formula, space group, method, average volume per atom [Å^3/atom], experiment
CaTlPbBi, Pmmm, r²SCAN+rVV10, 29.3, -
trisodium orthoborate, Cmc21, r²SCAN, 11.9, Na3BO3 (P21/c): volume 12.18 Å³/atom (diffraction)
Na2NiRuAs2, P21/m, r²SCAN, 18.2, -
ThH2Br2, R-3m, optB86b-vdW, 19.4, -
dilithium oxide, Fm-3m, HSE06, 7.9, volume 8.22 Å³/atom (diffraction)
Sr3Nd2Al2O9, I4/mmm, r²SCAN+rVV10, 13.0, -
CaTiN2, Pmmn, r²SCAN, 13.3, "volume 13.41 Å³/atom (293 K, diffraction)"
ScB3C3, P63/mcm, r²SCAN+rVV10, 10.2, -
RbCd2As2H, I4mm, r²SCAN, 25.1, -
Hf3TcNi2Sb3, Imm2, r²SCAN, 19.6, -
Be2Br3F, P-31m, r²SCAN, 24.1, -
TiNiSi-type LaPtSn, Pnma, r²SCAN, 24.2, volume 23.63 Å³/atom (diffraction)
HfSBr2, Immm, r²SCAN+rVV10, 27.8, -
Cs3AgP4O12, P1, r²SCAN, 18.1, -
RbAuCl3, Pm-3m, r²SCAN+rVV10, 25.9, -
HfNi4P2, P42/mnm, PBEsol, 11.8, -